crystal	symmetry	system	method	atomic volume [Å3/atom]	experiment
monoclinic AlBN2	#8	-	GGA-PBEsol	8.6	-
tetragonal ZrSnTe4	#115	-	GGA-PBEsol	30.6	-
CuAu-I ordered InGaAs2	-	-	vdW-DF	28.6	-
cubic CuScO2	#225	8 GPa	PBE+D3(BJ)	9.2	CuScO2 (P63/mmc) at ambient pressure: volume 12.74 Å³/atom (290 K, diffraction)
orthorhombic GaAlB2N4	#38	-	vdW-DF-cx	8.3	-
orthorhombic SnPbO3	#38	-	AM05	14.3	SnPbO3 (Fd-3m): volume 15.39 Å³/atom (diffraction)
tetragonal LaCuOSe	#129	-	DFT-LDA	16.9	volume 18.19 Å³/atom (diffraction)
B2 AuLi	-	-	r2SCAN meta-GGA	15.0	-
CoNiGeSi	Pm	+2% biaxial strain in the (001) plane	GGA-PBE	13.1	-
cementite-type Pd3P	-	[010] axis strained uniaxially by +0.8%	r2SCAN meta-GGA	14.7	unstrained Pd3P (Pnma): volume 14.35 Å³/atom (diffraction)
hexagonal LiNbO2	#194	-	MACE-MPA-0 (machine-learned potential)	10.2	volume 9.66 Å³/atom (diffraction)
tetragonal SrNi2BiP	#107	-	GGA-PBEsol	19.6	-